r2SCAN meta-GGA run on Nb8NaC6S4 (space group P2/m) finished: average volume per atom = 14.3 Å3/atom
r2SCAN meta-GGA run on NaBiW2O8 (space group I-4) finished: average volume per atom = 13.2 Å3/atom
r2SCAN meta-GGA run on Tl2Pb2Te3 (space group R-3m) finished: average volume per atom = 35.6 Å3/atom
r2SCAN meta-GGA run on Hg4Pd5Y (space group I4/mmm) finished: average volume per atom = 19.2 Å3/atom
r2SCAN+rVV10 run on Ga2Cd2Te5 (space group C2) finished: average volume per atom = 32.6 Å3/atom
r2SCAN meta-GGA run on InTa36Si17C18 (space group P-6m2) finished: average volume per atom = 13.8 Å3/atom
r2SCAN meta-GGA run on Sr2BiInO6 (space group P21/c) finished: average volume per atom = 14.2 Å3/atom
r2SCAN meta-GGA run on Zr9SiAs8 (space group R-3) finished: average volume per atom = 20.3 Å3/atom
r2SCAN meta-GGA run on skutterudite Co2Ge3S3 finished: average volume per atom = 16.0 Å3/atom
r2SCAN meta-GGA run on AlB2-type TaB2 (space group P6/mmm) finished: average volume per atom = 9.1 Å3/atom; vs measured: volume = 8.93 Å³/atom (diffraction)
r2SCAN meta-GGA run on HfHg (space group P-3m1) finished: average volume per atom = 22.1 Å3/atom
r2SCAN+U run on TiHfLi4O6 (space group C2) finished: average volume per atom = 9.5 Å3/atom
r2SCAN+rVV10 run on TlTc2Mo7 (space group P4/nmm), no spin finished: average volume per atom = 16.3 Å3/atom
r2SCAN+U+rVV10 run on MoSiO5 (space group P2/c) finished: average volume per atom = 11.8 Å3/atom
r2SCAN meta-GGA run on CuBiCl2F2 (space group C2/c) finished: average volume per atom = 20.7 Å3/atom
r2SCAN+rVV10 run on Zr3Ti3Mo4Te3Se7S10 (space group P1) finished: average volume per atom = 22.7 Å3/atom